* Nb$_{3}$NiMo$_{4}$ (P4/mmm): HSEsol atomic volume 15 Å³ per atom
* Ca$_{2}$CdI$_{6}$ (P$\bar{3}$1m): rVV10 atomic volume 39 Å³ per atom
* Ga$_{4}$N$_{2}$AsSb (Pmm2): HSE06 atomic volume 18 Å³ per atom
* NaScPb2O6 (R3), +0.5% biaxial strain in the (10-10) plane: PBEsol atomic volume 13 Å³ per atom
* Rh$_{3}$Co$_{2}$ (I4/mmm): r2SCAN (remark: doubtful) atomic volume 13 Å³ per atom
* HfNiCuIn (F$\bar{4}$3m): PBEsol atomic volume 15 Å³ per atom
* RbLiSe (P4/nmm): LDA atomic volume 24 Å³ per atom
* Be$_{2}$SnSiP$_{4}$ (I$\bar{4}$), under biaxial strain of +3% in the (001) plane: PBEsol atomic volume 19 Å³ per atom
* TaPt (P4/nmm): EAM (force field) (remark: doubtful: it relaxed to a cell whose proportions differ from the given one's by over 8%) atomic volume 17 Å³ per atom
* BaRhCoSb$_{2}$ (I$\bar{4}$m2): WC atomic volume 23 Å³ per atom
* GaAl$_{3}$As$_{4}$ (Pmm2): LDA atomic volume 22 Å³ per atom
* AuCa3N (Pm-3m, #221): LDA atomic volume 21 Å³ per atom; vs experiment: volume = 22.42 Å³/atom (diffraction)
* Fr$_{2}$Cs$_{3}$HBr$_{4}$ (Cm): PBEsol atomic volume 45 Å³ per atom
* Au2InCuSb2 (R3m): r2SCAN atomic volume 23 Å³ per atom
* TaNbW$_{2}$BC (P1): SG4 atomic volume 13 Å³ per atom
* CsMgAgS$_{2}$ (Cmme), under biaxial strain of -3% in the (010) plane: AM05 atomic volume 26 Å³ per atom